DFT results

Nb3Ru (C2/m)
functional: r2SCAN
V/N: 17 A^3/atom

rhombohedral yttrium gold sulfide YAuS2 (R-3m, no. 166)
functional: MACE-MPA-0 (machine-learned potential)
V/N: 27 A^3/atom

half-Heusler IrZrSb, ε_biax = -2.4% in the (001) plane
functional: PET-OMat-S+D3(BJ) (machine-learned potential)
V/N: 20 A^3/atom

tetragonal gallium aluminum phosphide Ga4AlP5 (I-4, no. 82)
functional: r2SCAN
V/N: 20 A^3/atom

orthorhombic MgCs2I3Cl (Immm, no. 71)
functional: r2SCAN
V/N: 42 A^3/atom

tetragonal intermetallic Au4Ag2ZnCd (I4/mmm, no. 139)
functional: PBEsol
V/N: 17 A^3/atom

tetragonal scandium gold oxide ScAuO (P4/nmm, no. 129)
functional: SevenNet-l3i5+D3(BJ) (machine-learned potential)
remark: doubtful: it relaxed to a cell whose proportions differ from the given one's by over 8%
V/N: 15 A^3/atom

ScTaP2 (R-3m)
functional: r2SCAN+SOC
V/N: 17 A^3/atom

rhombohedral GeSi7C2 (R3m, no. 160), under an applied pressure of 2 GPa
functional: HSE12s
V/N: 16 A^3/atom

cubic MgSO4 (F-43m, no. 216)
functional: r2SCAN
V/N: 20 A^3/atom
measured: MgSO4 (Pnma): volume = 11.39 Å³/atom (300 K, diffraction)

trigonal AuPAs (P3m1, no. 156)
functional: LDA
V/N: 17 A^3/atom

tetragonal ScBaGeF (P4/nmm, no. 129), ε_biax = +2% in the (110) plane
functional: r2SCAN+D3(BJ)
V/N: 26 A^3/atom

hexagonal intermetallic SrNi2In3 (P6/mmm, no. 191)
functional: PET-OMat-S (machine-learned potential)
V/N: 22 A^3/atom

tetragonal beryllium zinc cadmium selenide Be2ZnCdSe4 (I-4, no. 82)
functional: mBEEF
V/N: 21 A^3/atom

orthorhombic tantalum boride TaB2 (Pmmn, no. 59)
functional: MACE-MPA-0 (machine-learned potential)
V/N: 10 A^3/atom
measured: TaB2 (P6/mmm): volume = 8.98 Å³/atom (diffraction)

Fe2PtPd (P4/mmm), +2.4% biaxial strain in the (001) plane
functional: PBEsol
V/N: 14 A^3/atom

trigonal ZnCoCa2O2Se2 (P3m1, no. 156)
functional: r2SCAN
remark: not the ground state
V/N: 18 A^3/atom

Ca3BeN2O (P4/mmm)
functional: SevenNet-0 (machine-learned potential)
V/N: 15 A^3/atom

trigonal BaAl2SiSn (P3m1, no. 156)
functional: PET-OMAD-S (machine-learned potential)
V/N: 26 A^3/atom

cubic intermetallic PdSn2 (Fm-3m, no. 225), uniaxial [001] strain of +1.5%
functional: MS0
V/N: 22 A^3/atom
measured: unstrained PdSn2 (I41/acd): volume = 21.37 Å³/atom (diffraction)

rhombohedral SrRbCsSe2O8 (R3m, no. 160)
functional: r2SCAN0+SOC
V/N: 17 A^3/atom

cubic aluminum vanadium oxide AlVO4 (Fd-3m, no. 227)
functional: AM05
V/N: 11 A^3/atom

tetragonal indium sulfide In2S3 (I4_1md, no. 109)
functional: r2SCAN
V/N: 31 A^3/atom
measured: In2S3 (R-3c): volume = 21.83 Å³/atom (diffraction)

AgBO2 (C2/m)
functional: MACE-MPA-0 (machine-learned potential)
V/N: 13 A^3/atom

η-Sn4Au (Ccce, no. 68), ε_biax = +1.6% in the (001) plane
functional: optB88-vdW
V/N: 27 A^3/atom
measured: unstrained Sn4Au (Aea2): volume = 24.84 Å³/atom (diffraction)

rhombohedral zirconium nitride Zr3N2 (R-3m, no. 166), under an applied pressure of 1.5 GPa
functional: PBEsol
V/N: 14 A^3/atom

monoclinic Al2S2Te (C2/m, no. 12)
functional: r2SCAN+D3(BJ)
V/N: 24 A^3/atom

orthorhombic zinc cadmium titanium oxide ZnCdTi4O10 (Amm2, no. 38)
functional: GFN1-xTB (tight binding)
V/N: 13 A^3/atom

NaLiCdO2 (C2/m), +1.5% biaxial strain in the (001) plane
functional: MACE-MPA-0 (machine-learned potential)
V/N: 14 A^3/atom

tetragonal intermetallic FePdPt2 (P4/mmm, no. 123), uniaxial [110] strain of -1.5%
functional: PET-OMat-S (machine-learned potential)
V/N: 15 A^3/atom

hexagonal intermetallic Ag3Rh (P6_3/mmc, no. 194)
functional: PBEsol
V/N: 16 A^3/atom

tetragonal intermetallic MoPt3 (I4/mmm, no. 139)
functional: rMS-RPBEl
V/N: 15 A^3/atom